Computed values

According to r²SCAN, Co3Ni3Ge2Si4 [Pm, #6] (at 16 GPa) has an a-axis lattice constant of 5.452 angstrom, a length of lattice vector b of 3.286 angstrom, a lattice constant c of 7.311 angstrom, a volumetric mass density of 7.822 g/cm³, a nearest-neighbor distance averaged over all atoms of 2.288 angstrom and a shortest Si nearest-neighbour distance of 2.270 angstrom. According to GGA-PBEsol, RbMgCrCl6 (rubidium magnesium chromium chloride) [P312, #149] (no spin) has an energy difference ΔE relative to the ferromagnetically initialised solution of 1846 meV per Cr atom. According to GGA-PBEsol, Hf3Zr2CrN6 (hafnium zirconium chromium nitride) [P2/m, #10] (remark: doubtful) has a net spin moment of 0.00 μ_B/atom. According to GGA-PBEsol, LaCoSbS [R-3m, #166] has a mean atomic volume of 23.5 Å3/atom. According to GGA-PBEsol, Pt2NiSi (platinum nickel silicide) [Fmmm, #69] has a mean atomic volume of 13.1 Å3/atom. According to PET-MAD-S 1.6 (machine-learned potential), PdSn3Bi3 [I4mm] has a lowest zone-center optical phonon frequency (negative if imaginary) of -41.02 cm^-1. At the MEAM (force field) level, TiCo8 intermetallic [I4/mmm, #139] (-1.6% uniaxial strain along [001]) shows a mean atomic volume of 11.3 Å3/atom. According to PBEsol+DMFT, NbCoNiAl intermetallic [F-43m, #216] (-1.5% biaxial strain in the (001) plane) has a max. long-lived d moment (PM state) of 0.433 μ_B, a max. d-shell μ_inst of 1.716 μ_B and a m*/m_band of 1.528. At the AM05 level, MgBeHg2Te4 (magnesium beryllium mercury telluride) [P3m1, #156] shows a mean atomic volume of 31.6 Å3/atom. According to r²SCAN, SrLaZn2Si2 (strontium lanthanum zinc silicide) [Pmma, #51] has a formation enthalpy of -0.60 eV per atom. At the r²SCAN level, Zr4GaSi (zirconium gallium silicide) [I422, #97] (at 1.5 GPa) shows a (V − V_0)/V_0 of -1.213 %. At the GGA-PBEsol level, Ba8LaYSe10 [P4] shows a theoretical energy band gap of 0.00 eV. According to rVV10, C8H4N2S2 [P2_1/c, #14] (at 2 GPa) has a mean atomic volume of 10.5 Å3/atom. In experiments on C8H4N2S2 (P21/c) at ambient pressure, the volume is 11.69 Å³/atom (153 K, diffraction). At the LDA level, AsSb2Te4 [R-3m, #166] shows a D(E) averaged from about 0.2 eV below to about 0.2 eV above E_F of 0.512 states/eV per atom, a Hill-averaged shear modulus G_H of 14.10 GPa, a Young's modulus (Voigt–Reuss–Hill average) of 38.75 GPa, a second-order elastic constant C11 of 73.26 GPa, a second-order elastic constant C12 of 47.95 GPa and a second-order elastic constant C13 of 39.33 GPa. According to GGA-PBEsol, PdCu6Al7 [P2/m] has a B_0 of 136 GPa. According to MACE-MPA-0 (machine-learned potential), InPS2 [R-3m, #166] has a second-order elastic constant C44 of 12.53 GPa, a polycrystalline Poisson's ratio ν (Hill average) of 0.340, a polycrystalline longitudinal sound velocity of 4.891 km/s, a polycrystalline transverse sound velocity of 2.407 km/s and a θ_D from the mean sound velocity of 281.6 K.